Computed values

KLi5Bi2 [P3m1] | HSE | volume 26.1 Å^3/atom
Sr2PdO4 [Cmmm] | SevenNet-l3i5 (machine-learned potential) | volume 17.3 Å^3/atom
ordered Si0.5Sn0.25Ge0.25 [Cc], -2% strain applied along the [001] axis | MS-PBEl | volume 23.8 Å^3/atom
HfTe2 [R-3m] | SCAN+rVV10 | volume 31.0 Å^3/atom
Sc2GaAl3N6 [P3m1] | GGA-PBEsol | volume 9.4 Å^3/atom
SrCu2SiSe2Te2 [C2] | r²SCAN | volume 26.1 Å^3/atom
Ir2InSn [P4/mmm] | PET-OMAD-S (machine-learned potential) | volume 16.7 Å^3/atom
SrPtGa3 [I4mm], at 5 GPa | r²SCAN | volume 19.3 Å^3/atom
La2Fe3MoC4 [C222] | GGA-PBEsol | volume 12.9 Å^3/atom
Rh5Zn [P4/mmm] | HSE | volume 13.5 Å^3/atom
Cu2ZnGeSe3Te [Cm] | PET-MAD-S 1.6 (machine-learned potential) | volume 23.1 Å^3/atom
MoSi2-type AlAu2 | PET-OMat-S (machine-learned potential) | volume 16.7 Å^3/atom
Cs2HfI6 [Fm-3m] | HISS | volume 45.6 Å^3/atom; vs expt.: volume = 43.46 Å³/atom (diffraction)
ordered Zn0.25Hg0.75Te [R3m] | MACE-MPA-0 (machine-learned potential) | volume 35.2 Å^3/atom
Al2C [P63/mmc] | SCAN+rVV10 | volume 13.0 Å^3/atom
ordered BaMg0.75Zn0.25Ge [I-42m] | HSE | volume 28.3 Å^3/atom